Within PBEsol, KHI2 (C2/c) (remark: without LO-TO splitting) is found to have a maximum zone-center phonon frequency (no LO-TO splitting) of 1002 1/cm.

Within PET-OMat-S (machine-learned potential), ScLiSTe (R-3m, no. 166) (remark: without LO-TO splitting) is found to have a maximum zone-center phonon frequency (no LO-TO splitting) of 322 1/cm.

Within r²SCAN, Sr2Cr3As2O2 (I-4m2, no. 119) (12 GPa) (remark: without LO-TO splitting) is found to have a maximum zone-center phonon frequency (no LO-TO splitting) of 532 1/cm.

Within HSE06, Zr3N2 (zirconium nitride) (R-3m, no. 166) (1.5 GPa) (remark: without LO-TO splitting) is found to have a maximum zone-center phonon frequency (no LO-TO splitting) of 507 1/cm.

intermetallic Zr2Au4ZnAl (P-3m1, no. 164) was studied in PET-OMat-S (machine-learned potential) (remark: without LO-TO splitting), where its maximum zone-center phonon frequency (no LO-TO splitting) equals 260 1/cm.

Within r2SCAN+D3(BJ), VTe2 (P-3m1) (remark: without LO-TO splitting) is found to have a maximum zone-center phonon frequency (no LO-TO splitting) of 267 1/cm.

Within LDA, Mg4Sb2O (I4/mmm) (on the lattice of Mg4Bi2O) (remark: without LO-TO splitting) is found to have a maximum zone-center phonon frequency (no LO-TO splitting) of 348 1/cm.

Within rVV10, SnTe2 (tin telluride) (P63/mmc, no. 194) (remark: without LO-TO splitting) is found to have a maximum zone-center phonon frequency (no LO-TO splitting) of 119 1/cm.

Within PET-OMat-S (machine-learned potential), Cs2AgIrCl6 (cesium silver iridium chloride) (P-3m1, no. 164) (remark: without LO-TO splitting) is found to have a maximum zone-center phonon frequency (no LO-TO splitting) of 296 1/cm.

YRu2Zn2C (P4/mmm) was studied in HSE06 (remark: without LO-TO splitting), where its maximum zone-center phonon frequency (no LO-TO splitting) equals 508 1/cm.

Zr3RhGa3Ge2 (zirconium rhodium gallium germanide) (P-62m, no. 189) was studied in PET-MAD-S 1.6 (machine-learned potential) (remark: without LO-TO splitting), where its maximum zone-center phonon frequency (no LO-TO splitting) equals 257 1/cm.

chalcopyrite AgInS2 (I-42d) (+3% shear strain between [100] and [001]) was studied in B3LYP (remark: without LO-TO splitting), where its maximum zone-center phonon frequency (no LO-TO splitting) equals 315 1/cm.

GaBP2 (P3m1, no. 156) (+1.5% equibiaxial strain in (0001)) was studied in HSE06 (remark: without LO-TO splitting), where its maximum zone-center phonon frequency (no LO-TO splitting) equals 755 1/cm.

Within HSE06+D3(BJ), Bi2S2Te (C2/m) (-0.75% uniaxial strain along [100]) (remark: without LO-TO splitting) is found to have a maximum zone-center phonon frequency (no LO-TO splitting) of 259 1/cm.

intermetallic Ta2NbWRu2 (Cmmm, no. 65) (20 GPa) was studied in HSEsol (remark: without LO-TO splitting), where its maximum zone-center phonon frequency (no LO-TO splitting) equals 282 1/cm.

Within r²SCAN, PdAuSn (F-43m) (remark: without LO-TO splitting) is found to have a maximum zone-center phonon frequency (no LO-TO splitting) of 160 1/cm.

Within GFN1-xTB (tight binding), ordered GaP0.8Sb0.2 (I-4m2, no. 119) (constrained to the Ga5As4Sb lattice) (remark: without LO-TO splitting) is found to have a maximum zone-center phonon frequency (no LO-TO splitting) of 305 1/cm.

MoPd4 (I4/m) (+2% biaxial strain in the (001) plane) was studied in PBEsol (remark: without LO-TO splitting), where its maximum zone-center phonon frequency (no LO-TO splitting) equals 213 1/cm.

LiBeAs (lithium beryllium arsenide) (P63/mmc, no. 194) was studied in PBEsol (remark: without LO-TO splitting), where its maximum zone-center phonon frequency (no LO-TO splitting) equals 479 1/cm.

intermetallic YZrAl4 (F-43m, no. 216) was studied in LDA (remark: without LO-TO splitting), where its maximum zone-center phonon frequency (no LO-TO splitting) equals 443 1/cm.

AgCd2InSe2S2 (Fmm2, no. 42) was studied in PET-OMat-S+D3(BJ) (machine-learned potential) (remark: without LO-TO splitting), where its maximum zone-center phonon frequency (no LO-TO splitting) equals 295 1/cm.

Within PET-OMat-S (machine-learned potential), Cs2HgBr (Cmcm) (remark: without LO-TO splitting) is found to have a maximum zone-center phonon frequency (no LO-TO splitting) of 72 1/cm.

SrCuP (F-43m) was studied in PBEsol (remark: without LO-TO splitting), where its maximum zone-center phonon frequency (no LO-TO splitting) equals 269 1/cm.

Sb2Te5 (Fdd2, no. 43) was studied in PBEsol (remark: without LO-TO splitting), where its maximum zone-center phonon frequency (no LO-TO splitting) equals 180 1/cm.

Within HSE06, ScGe (scandium germanide) (Cmcm, no. 63) (remark: without LO-TO splitting) is found to have a maximum zone-center phonon frequency (no LO-TO splitting) of 271 1/cm.

Within PBEsol, LiNb3O8 (lithium niobium oxide) (C2/c, no. 15) (remark: without LO-TO splitting) is found to have a maximum zone-center phonon frequency (no LO-TO splitting) of 877 1/cm.

Within PET-MAD-S 1.6+D3(BJ) (machine-learned potential), AgNCO (P21/m, no. 11) (-1.5% strain applied along the [100] axis) (remark: without LO-TO splitting) is found to have a maximum zone-center phonon frequency (no LO-TO splitting) of 2216 1/cm. As measured, unstrained AgNCO (P21/m) has a highest zone-centre phonon of 2152 cm⁻¹ (powder, FT-IR absorption).

Within r²SCAN, intermetallic Y3Fe2Mg (P4/mmm, no. 123) (remark: doubtful: it relaxed to a cell whose proportions differ from the given one's by over 8%; without LO-TO splitting) is found to have a maximum zone-center phonon frequency (no LO-TO splitting) of 216 1/cm.

Within SevenNet-0 (machine-learned potential), Zr2N2Te (P63/mmc, no. 194) (remark: without LO-TO splitting) is found to have a maximum zone-center phonon frequency (no LO-TO splitting) of 461 1/cm.

Cu3Au-type Pd3Sn (+0.75% equibiaxial strain in (111)) was studied in r²SCAN (remark: without LO-TO splitting), where its maximum zone-center phonon frequency (no LO-TO splitting) equals 196 1/cm.

M-YTaO4 (+2% strain applied along the [100] axis) was studied in PET-OMAD-S (machine-learned potential) (remark: without LO-TO splitting), where its maximum zone-center phonon frequency (no LO-TO splitting) equals 794 1/cm. Measurements on unstrained YTaO4 (C2/c) find a highest zone-centre phonon of 825 cm⁻¹ (powder, Raman at room temperature).

Within HSE06, InSnSb (indium tin antimonide) (P3m1, no. 156) (+0.75% strain applied along the [0001] axis) (remark: without LO-TO splitting) is found to have a maximum zone-center phonon frequency (no LO-TO splitting) of 128 1/cm.